When HfSiO4 [I41/amd, tetragonal] is calculated with MACE-MPA-0 (machine-learned potential), the V/N is 11 Å3/atom. In the lab, it shows a volume of 10.73 Å³/atom (diffraction). We ran r2SCAN on CsInBr3 [R-3, rhombohedral] and found that its V/N is 38 Å3/atom. We ran MACE-MPA-0 (machine-learned potential) on CaBiO3 [P21/c, monoclinic] and found that its V/N is 15 Å3/atom. When Sc3RuGa2Al2Zn [Amm2, orthorhombic] is calculated with PBEsol, the V/N is 17 Å3/atom. When La6RhSn2 [P-62m] is calculated with PBEsol, the V/N is 30 Å3/atom. When Sr4SiGeO8 [Cmmm, orthorhombic] is calculated with HSE06, the V/N is 12 Å3/atom. We ran PBEsol on Sc4Zr5 [I4/mmm, tetragonal] and found that its V/N is 23 Å3/atom. When Bi4SeTe5 [P2/m, monoclinic] is calculated with r2SCAN+D3(BJ), the V/N is 34 Å3/atom.